Calculated properties

formula, space group, case, method, result, experimental value
K2AuP, "Cmcm, No. 63", -, DFT-r2SCAN, atomic volume 28.0 A^3/atom, volume 27.90 Å³/atom (diffraction)
Rb2NiPdF6, "P4/mmm, No. 123", "double counting: following, kelvin: 600", PBEsol+DMFT at 600 K, "proportion of states on the magnetic ions at the poorer edge of the DMFT band gap, defined as 0 if the gap is absent or set by a broad band 74 %", -